Simulation summary

SnPbSe2 (space group P4/mmm); DFT-PBEsol (remark: doubtful: it includes the strain energy of another functional's geometry); energy of mixing from PbSe and SnSe in the Fm-3m structure 7.622 meV/atom
IrO2 (space group P42/mnm), neutral Ir vacancy, 24-atom cell; DFT-r2SCAN; mean outward shift of the defect site's first shell of neighbours 0.101 Å; largest shift of a host atom 0.140 Å
rutile GeO2 (space group P42/mnm), (101) surface, 9.7 Å film; DFT-r2SCAN; computed band gap 2.2 eV [expt.: bulk GeO2 (rutile, P42/mnm): band gap 4.68 eV (10 K, optical absorption)]
CoNiSi4 (100) (space group C2/m), 12.3 Å film; DFT-PBE (remark: doubtful: it includes the strain energy of another functional's geometry); surface energy 1.3 J/m²
B3P2N, two-dimensional structure; GFN1-xTB (tight binding) (remark: doubtful: the cell and its end members may not have kept one structure); energy of mixing from BN and BP as such sheets 115.8 meV/atom
ZrNi4Zn (space group F-43m), neutral Zn_Ni center, 24-atom cell, from the pure elements; DFT (LDA) (remark: doubtful: it includes the strain energy of another functional's geometry); formation energy 0.3 eV
layered hexagonal aluminum nitride (11-20) (space group P6_3/mmc), 9.9 Å film; DFT-HSE06; ionization potential 5.4 eV [expt.: AlN (P63mc): ionisation energy 9.5 eV (air-exposed epitaxial film, unchanged after sputter and anneal, synchrotron ARUPS)]
Pt2GeSi (010) (space group Pmc2_1), 6.0 Å film; DFT-PBE (remark: doubtful: it includes the strain energy of another functional's geometry); surface energy 1.7 J/m²